formula & case & method & calculated VBM–CBM gap [eV] & experiment \\
\hline
1T-palladium ditelluride & -1.5% biaxial strain in the (10-10) plane & DFT (r2SCAN) & 0.00 & unstrained PdTe2 (P-3m1): band gap 0 eV (a metal, no gap) \\